{"compound": "cubic Ir2Ac", "space_group": "Fd-3m", "method": "r²SCAN", "volume per atom [Å^3/atom]": 20.1}
{"compound": "monoclinic HfCuF6", "space_group": "C2/m", "method": "r²SCAN+U", "volume per atom [Å^3/atom]": 15.6}
{"compound": "monoclinic Pt5Ni4", "space_group": "C2/m", "method": "r²SCAN", "volume per atom [Å^3/atom]": 13.4}
{"compound": "orthorhombic TlLi", "space_group": "Cmcm", "system": "non-spin-polarized", "experimental value": "TlLi (Pm-3m): volume 20.07 Å³/atom (diffraction)", "method": "r²SCAN", "volume per atom [Å^3/atom]": 21.4}